Formula & Space group & Case & Method & Remark & Result & observed \\
\hline
Pt5Pd4 & Immm & (010) surface, 8.3 Å film & DFT-PBEsol & - & electron work function 5.30 eV & - \\
FeIr2Rh & I4/mmm & (100) surface, 5.7 Å film & PBEsol+DMFT & - & largest paramagnetic-state d-shell local moment at long times 2.595 Bohr magnetons; maximum instantaneous local moment of a d shell 2.818 Bohr magnetons & - \\
zircon-type ScAsO4 & I41/amd & (110) surface, 4.8 Å film & DFT (LDA) & - & VBM depth below vacuum 8.04 eV & - \\
Li$_4$Rh$_2$AlGa & P$\bar{4}$m2, #115 & - & SCAN+rVV10 & - & calculated E$_g$ 0.00 eV & - \\
YCoGe$_2$ (001) surface & Cmcm, #63 & 4.1 Å thick layer & DFT (r2SCAN) & - & average DOS within approximately ±0.2 eV of the Fermi level 0.726 states/eV per atom & - \\
Ni$_3$Ag$_3$Sn$_2$ & R$\bar{3}$m, #166 & - & DFT (r2SCAN) & - & enthalpy of formation 0.05 eV atom⁻¹ & - \\
Ta$_2$CN & P$\bar{6}$m2, #187 & neutral C vacancy (VC), 36-atom supercell, referenced to the pure elements & PET-OMat-S (machine-learned potential) & - & defect formation enthalpy ΔH$_f$ 2.52 eV & - \\
Zr$_7$TaAu$_2$C$_4$As$_2$ & P3m1, #156 & mid pair & DFT (r2SCAN) & doubtful: the cell, or its vacuum, may be too small for this result & pair interaction energy E$_{int}$ (negative values indicate attraction) 0.040 eV & - \\
In$_3$Ga$_2$Te$_5$ (110) surface & I4/mmm, #139 & 12.1 Å thick layer & DFT (LDA) & - & average DOS within approximately ±0.2 eV of the Fermi level 0.410 states/eV per atom & - \\
TlCrOsO6 & P312 & neutral Cr interstitial, 27-atom cell & DFT-PBEsol & - & maximum displacement of a host atom from its unrelaxed position 0.276 angstrom & - \\
NiCuZnAl (110) surface & P4mm, #99 & 4.1 Å thick layer & HISS & doubtful: it includes the strain energy of another functional's geometry & surface formation energy 1.54 J/m^2 & - \\
BaCoSi & P4/nmm & - & hybrid DFT (HSE06) & - & average DOS within approximately ±0.2 eV of the Fermi level 0.412 states/eV per atom; spin polarization near E$_F$ -42.88 %; maximum local spin moment 0.040 Bohr magnetons & - \\
La2Pd5Pt3Al6 & Pm & - & SevenNet-0 (machine-learned potential) & - & G$_H$ 24.60 GPa; Young's modulus E in the Hill approximation 68.28 GPa; maximum phonon frequency at Γ (simulation cell) 373.1 cm^-1; energy of mixing ΔE$_{mix}$ (reference states: LaPt$_4$Al$_3$ and LaPd$_4$Al$_3$, both in space group R$\bar{3}$m) 27.88 meV atom⁻¹; ν (Hill average) 0.388; longitudinal sound speed in the polycrystalline material 3.879 km/s & - \\
Sc$_2$Sb (101) surface & P4/nmm, #129 & 11.0 Å thick layer & DFT-PBEsol & - & calculated E$_g$ 0.00 eV & - \\
SrCa2Te3 & Immm & (010) surface, 16.1 Å film & DFT (r2SCAN) & - & VBM depth below vacuum 4.79 eV & - \\
pyrite-type SnN$_2$ & - & neutral N vacancy (VN), 24-atom simulation cell, Sn-rich chemical potentials & r²SCAN+D3(BJ)-ATM & - & defect formation enthalpy ΔH$_f$ 1.75 eV & - \\
V$_9$MoW & Cm, #8 & - & vdW-DF3-opt2 & - & mean atomic volume 13.6 Å3/atom & - \\
Ca$_4$Ir$_4$SO$_{13}$ & C2, #5 & well-separated dopants & mBEEF & - & average DOS within approximately ±0.4 eV of the Fermi level 0.672 states/eV per atom & - \\
indium monosulfide & C2/m, #12 & - & r²SCAN+D3(BJ) & doubtful & ν (Hill average) 0.270 & - \\
Sr$_2$Ag$_2$In (100) surface & C2/c, #15 & 10.3 Å thick layer & r²SCAN+rVV10 & - & electron work function 2.58 eV & - \\
Ca$_2$NbN$_3$ & Cmc2$_1$, #36 & neutral Ca vacancy (VCa), supercell of 36 atoms & DFT (r2SCAN) & - & net μ$_{spin}$ per cell 2 Bohr magnetons; maximum local spin moment 0.542 Bohr magnetons & - \\
NiPtO$_3$ (11$\bar{2}$0) surface & R$\bar{3}$, #148 & 10.3 Å thick layer & AM05 & not the ground state & E$_{vac}$ − E$_{CBM}$ 5.88 eV & - \\
AuInTe$_2$ & P2$_1$, #4 & - & DFT-PBEsol & - & cell length a 6.649 angstrom; b-axis lattice constant 4.439 angstrom; lattice constant c 7.729 angstrom & - \\
epsilon-vanadium oxyphosphate & Cc, #9 & - & DFT (r2SCAN) & - & cell length a 7.229 angstrom; b-axis lattice constant 6.944 angstrom; lattice constant c 7.233 angstrom & a = 7.266, b = 6.891, c = 7.263 Å (epsilon, monoclinic, powder XRD, on the paper's own axes) \\